Computed values

At the WC level, MnCo2NiAl4 [Cmmm] (Cmmm order with 71% unlike pairs) shows a calculated band-gap energy of 0.0 eV.
According to PBEsol, Hf<sub>2</sub>Zr<sub>2</sub>CN<sub>3</sub> [Imm2] (under biaxial strain of -1% in the (010) plane) has an a-axis lattice constant of 4.502 angstrom, a b-axis lattice constant of 4.567 angstrom, a c of 9.033 angstrom, a theoretical density of 10.61 g/cm³, an average nearest-neighbour interatomic distance of 2.231 angstrom and a distance from carbon to the closest atom in its first coordination shell of 2.208 angstrom.
According to LDA, an isolated sheet of ordered VS<sub>1.5</sub>Se<sub>0.5</sub> (with the lattice vectors of Sn<sub>2</sub>S<sub>3</sub>Se) (remark: doubtful) has a vacuum work function of 5.8 eV.
At the PBE level, MnGa<sub>2</sub>Se<sub>4</sub> [I-42m] (under biaxial strain of -2.4% in the (001) plane) shows a magnetization M of 0.0 μ_B/atom.
According to MACE-MPA-0 (machine-learned potential), PdCuNiSn [Pmn2<sub>1</sub>] has a B<sub>0</sub> of 138 GPa.
According to PBE, La<sub>2</sub>FeBiO<sub>6</sub> [R-3] (remark: not the ground state) has an electron effective mass m* of 0.87 m_0.
At the PBE+D3(BJ) level, Au<sub>5</sub>HBr<sub>4</sub> [I4/mmm] shows an E<sub>f</sub> of 0.0 eV atom⁻¹.
According to TPSS, rock salt InN has a cell volume per atom of 13 Å³/atom. When InN (P63mc) is measured, the volume is 15.39 Å³/atom (diffraction).
According to PBE, ordered Zr<sub>0.8</sub>Ti<sub>0.2</sub>N [C2/m] has a distance from titanium to the closest atom in its first coordination shell of 2.220 angstrom and a maximum distance from Ti to its first-shell neighbors of 2.222 angstrom.
According to PBE, BaSrNiWO<sub>6</sub> [F-43m] has a largest on-site spin moment of 1.602 Bohr magnetons.
According to WC, Cd4MnS5 [R3m] has a largest on-site spin moment of 4.598 Bohr magnetons.
According to rSCAN, NbN [P6<sub>3</sub>mc] has a D(E) averaged from about 0.2 eV below to about 0.2 eV above E<sub>F</sub> of 0.266 states/eV per atom and a ⟨v<sub>F</sub>⟩ of 3.317 10⁵ m/s.
According to MACE-MPA-0+D3(BJ) (machine-learned potential), BaTiO<sub>2</sub>S [P4/mmm] has a cell volume per atom of 16 Å³/atom.
According to PBE, Ga<sub>3</sub>N<sub>2</sub>As [I-4m2] (under biaxial strain of -4.5% in the (100) plane) has a c of 14.09 angstrom, a theoretical density of 6.038 g/cm³, an average nearest-neighbour interatomic distance of 2.046 angstrom, a distance from gallium to the closest atom in its first coordination shell of 1.957 angstrom, a maximum distance from Ga to its first-shell neighbors of 2.044 angstrom and an out-of-plane strain ε<sub>⊥</sub> for the (100) orientation of 3.732 %.
According to PBE, ordered FeSn<sub>0.5</sub>Si<sub>0.5</sub> [P-6m2] has a cell volume per atom of 15 Å³/atom.
According to PBEsol, Au2O3 [Fdd2] has an electron effective mass m* of 0.93 m_0.
According to WC, HfMoN<sub>2</sub> [P-3m1] has a D(E) averaged from about 0.2 eV below to about 0.2 eV above E<sub>F</sub> of 0.264 states/eV per atom and a ⟨v<sub>F</sub>⟩ of 3.895 10⁵ m/s.
At the Stillinger-Weber (force field) level, CdHg2SeTe2 [P3m1] shows a B<sub>0</sub> of 45 GPa.
At the PET-OMat-S (machine-learned potential) level, Ga<sub>3</sub>Al<sub>3</sub>N<sub>3</sub>As<sub>2</sub>P [P31m] shows a C<sub>44</sub> of 40.77 GPa, a Hill-averaged Poisson ratio of 0.281, a Vickers hardness (empirical model) of 6.918 GPa, an aggregate compressional wave velocity V<sub>P</sub> of 5.944 km s⁻¹, a polycrystalline transverse sound velocity of 3.281 km s⁻¹ and an elastic Debye temperature θ<sub>D</sub> of 426.0 K.
At the PBE level, L12 Pd<sub>3</sub>Fe ((001)-plane biaxial strain: +2.4%, cell clamped out of plane) shows a D(E) averaged from about 0.2 eV below to about 0.2 eV above E<sub>F</sub> of 0.935 states/eV per atom, a ⟨v<sub>F</sub>⟩ of 2.895 10⁵ m/s, a spin polarization ratio near the Fermi energy of -51.07 %, a largest on-site spin moment of 3.332 Bohr magnetons, an E<sub>strain</sub> of 17.60 meV/atom and a mean in-plane normal stress in the tension-positive convention of 7.606 GPa. Measurements on unstrained Pd3Fe (ordered AuCu3 type, Pm-3m) find an ordered moment of 2.73 μB (for Fe).
According to PBEsol, TaNb<sub>2</sub>P<sub>3</sub> [Cm] (ordered Cm structure with 25% unlike-atom pairs) has a cell volume per atom of 16 Å³/atom.
According to PBEsol, HgZn<sub>2</sub>O<sub>3</sub> [R3] (under biaxial strain of +3.6% in the (0001) plane) has an a-axis lattice constant of 5.987 angstrom, a c of 16.14 angstrom, a theoretical density of 7.541 g/cm³, an average nearest-neighbour interatomic distance of 2.027 angstrom, a distance from mercury to the closest atom in its first coordination shell of 2.238 angstrom and a maximum distance from Hg to its first-shell neighbors of 2.300 angstrom.
According to PBEsol, BaRh<sub>2</sub>Ge<sub>2</sub> [I4/mmm] has a ρ × λ parallel to the c axis of 20.90 10⁻¹⁶ Ω m².
At the AM05 level, CaAgCoAs2 [I-4m2] (-0.5% biaxial strain in the (001) plane) shows a D(E) averaged from about 0.4 eV below to about 0.4 eV above E<sub>F</sub> of 0.741 states/eV per atom and a largest on-site spin moment of 1.136 Bohr magnetons.
According to PBE, TaGe [F-43m] (remark: without LO-TO splitting) has a highest phonon wavenumber at q = 0 (without LO–TO splitting) of 233 1/cm.
According to r2SCAN, SnO<sub>2</sub> [P3<sub>2</sub>21] (remark: doubtful: it includes the strain energy of another functional's geometry) has a relative energy vs. the Fd-3m polymorph of -122.0 meV/atom.
At the vdW-DF-cx level, LaIr<sub>3</sub> [R-3m] (12 GPa) shows a D(E) averaged from about 0.4 eV below to about 0.4 eV above E<sub>F</sub> of 0.880 states/eV per atom.
According to MACE-MPA-0+D3(BJ) (machine-learned potential), Al<sub>2</sub>B<sub>3</sub>N<sub>4</sub>P [Imm2] has an E<sub>f</sub> of -0.9 eV atom⁻¹.
At the mBJ level, Pb<sub>2</sub>TiSnO<sub>6</sub> [Fm-3m] (-1% uniaxial strain parallel to [110]) shows a calculated direct gap E<sub>g</sub>,dir of 3.219 eV.
At the LDA level, InAl3C3 [P-6m2] (-0.5% uniaxial strain along [0001]) shows an a-axis lattice constant of 3.379 angstrom, a c of 9.306 angstrom, a theoretical density of 4.182 g/cm³, an average nearest-neighbour interatomic distance of 2.001 angstrom, a distance from carbon to the closest atom in its first coordination shell of 1.951 angstrom and a maximum distance from C to its first-shell neighbors of 2.103 angstrom.
According to PBEsol, BaSrTi<sub>2</sub>O<sub>6</sub> [Fm-3m] (-1.5% uniaxial strain parallel to [111]) has an a-axis lattice constant of 7.864 angstrom, a theoretical density of 5.691 g/cm³, an average nearest-neighbour interatomic distance of 2.126 angstrom, a distance from strontium to the closest atom in its first coordination shell of 2.763 angstrom, a maximum distance from Sr to its first-shell neighbors of 2.798 angstrom and an avg. transverse strain ε<sub>T</sub> of 0.356 %.
According to PBEsol, rock salt ZnTe [Fm-3m] has a B<sub>0</sub> of 65 GPa. In the lab, ZnTe (zinc blende (ZnTe-I), F-43m) shows a bulk modulus of 50.6 GPa (powder, high-pressure XRD).